TiCrWN3 (space group P3m1), at 6 GPa by LAK → net magnetic moment μ 0.35 μB/atom
CdZn2S3 (space group Imm2), +1% (100) biaxial strain, out-of-plane dimension fixed by PBE → static dielectric constant κ 10.1
PtCoPd6 (space group R-3m) by PBEsol → cell volume per atom 14.4 Å³ per atom
CoGa3 (space group P42/mnm), +1% strain applied along the [100] axis by PBE → cell volume per atom 16.0 Å³ per atom; vs observed: unstrained CoGa3 (P42/mnm): volume = 15.60 Å³/atom (diffraction)
GeSi5C6 (space group P3m1), at 6 GPa by PET-MAD-S 1.6 (machine-learned potential) → cell volume per atom 10.3 Å³ per atom
NaLiHgTe2 (space group P-4m2) by AM05 → elastic tensor component C13 26.88 GPa, elastic tensor component C33 48.25 GPa, elastic tensor component C44 9.33 GPa, Poisson's ratio (Voigt–Reuss–Hill average) 0.355, polycrystalline longitudinal sound velocity 2.981 km/s, aggregate shear-wave velocity VS 1.412 km/s
SrPbTi2O6 (space group I-42m), at 16 GPa by PBEsol → ΔV/V -7.083 %
δ′-NbN (space group P63/mmc) by PBE → cell volume per atom 10.9 Å³ per atom; vs observed: volume = 10.55 Å³/atom (diffraction)
orthorhombic nickel germanide by PBE → crystal density 7.936 g cm⁻³, avg. NN distance rNN 2.355 Å, a 5.398 Å, unit-cell parameter b 3.484 Å, unit cell dimension c 5.845 Å, mean distance d_avg of the 10 nearest atoms from the Ni site 2.588 Å; vs observed: a = 5.4, b = 3.45, c = 5.85 Å (powder, X-ray diffraction, on the paper's own axes)
Mo2SeTe3 (space group P3m1) by HSE06@PBE → calculated direct band gap 1.371 eV
La2NiO4 (space group Fmmm) by PBE → a 5.498 Å, unit-cell parameter b 5.501 Å, unit cell dimension c 12.55 Å, crystal density 7.010 g cm⁻³, avg. NN distance rNN 2.138 Å, shortest La–neighbor distance in the first coordination shell 2.333 Å; vs observed: density = 7.02 g/cm³ (powder, 298 K, from literature cell parameters, X-ray density)
InGaO3 (space group Pm-3m) by r2SCAN → calculated E_gap 0.00 eV; vs observed: InGaO3 (β-Ga2O3 type, C2/m): band gap = 3.3 eV (approximate)
orthorhombic barium iodide (space group Pnma), +1.5% (001) biaxial strain by PBE → maximum distance from I to its first-shell neighbors 3.682 Å, out-of-plane strain normal to (001) -1.149 %
rock-salt mercury sulfide by PBE+D3(BJ) → cell volume per atom 20.6 Å³ per atom; vs observed: HgS (F-43m): volume = 25.05 Å³/atom (diffraction)
Ba4GeBr4 (space group P-43m) by PET-OMat-S (machine-learned potential) → elastic tensor component C11 25.57 GPa, elastic tensor component C12 20.53 GPa, elastic tensor component C44 -2.24 GPa
PVO3 (space group P4mm), at 5 GPa by r2SCAN+rVV10 → net magnetic moment μ 0.25 μB/atom